DFT results

Compound	Symmetry	Method	V/N [A^3/atom]	observed
Th2S3	#62	BEEF-vdW	23.6	volume 23.61 Å³/atom (diffraction)
ferberite (WFeO4)	#13	r²SCAN0	11.1	volume 11.26 Å³/atom (diffraction)
brannerite-type MgV2O6	C2/m	revPBE+D3	11.3	volume 11.28 Å³/atom (diffraction)
NbCsB2O6	#31	B3LYP	15.3	volume 14.58 Å³/atom (diffraction)
D022 Pt3V	#139	r²SCAN+D3	14.5	volume 14.58 Å³/atom (diffraction)
In3La	#221	r²SCANh	27.0	-
Tl2TeI6	P21/c	DFT-r2SCAN	42.4	volume 40.12 Å³/atom (diffraction)
Tl2Te3	Cc	DFT-r2SCAN	36.5	volume 32.91 Å³/atom (diffraction)